Simulation summary

Q: What does EAM (force field) give for Fe2Pt3Ni (P4/mmm)?
A: The volume is 12.8 Å3/atom.

Q: What does DFT (r2SCAN) give for Ta5TiIn2 (I4/mmm)?
A: The volume is 18.5 Å3/atom.

Task: estimate the hybrid DFT (HSE06) result for Tl2AlGaSe4 (I-42m).
Answer: volume 26.8 Å3/atom

Task: estimate the DFT (r2SCAN) result for SrCd6Zn2Ag2 (Amm2).
Answer: volume 21.7 Å3/atom

Q: What does DFT (r2SCAN) give for LaCu2SnSb (P4/nmm)?
A: The volume is 21.5 Å3/atom.

Task: estimate the vdW-DF-cx result for Pd2SiGeSe6 (Cm).
Answer: volume 24.1 Å3/atom

Q: What does optPBE-vdW give for Sc2BiSe (C2/m)?
A: The volume is 24.0 Å3/atom.

Task: estimate the DFT (PBEsol) result for Y2PdAs2 (P63mc).
Answer: volume 21.2 Å3/atom

Q: What does hybrid DFT (HSE06) give for KCoCl3 (P63/mmc)?
A: The volume is 25.4 Å3/atom.

Measurements on Fe3S4 (R-3m) find a volume of 17.13 Å³/atom (diffraction).
Q: What does PET-OMat-S (machine-learned potential) give for Fe3S4 (P63/m)?
A: The volume is 15.9 Å3/atom.

Task: estimate the DFT (r2SCAN) result for Co3PtNi2 (P3m1).
Answer: volume 11.7 Å3/atom

In experiments on HgO (Pnma), the volume is 16.07 Å³/atom (diffraction).
Task: estimate the DFT (LDA) result for orthorhombic HgO (remark: doubtful: it relaxed to a cell whose proportions differ from the given one's by over 8%).
Answer: volume 13.8 Å3/atom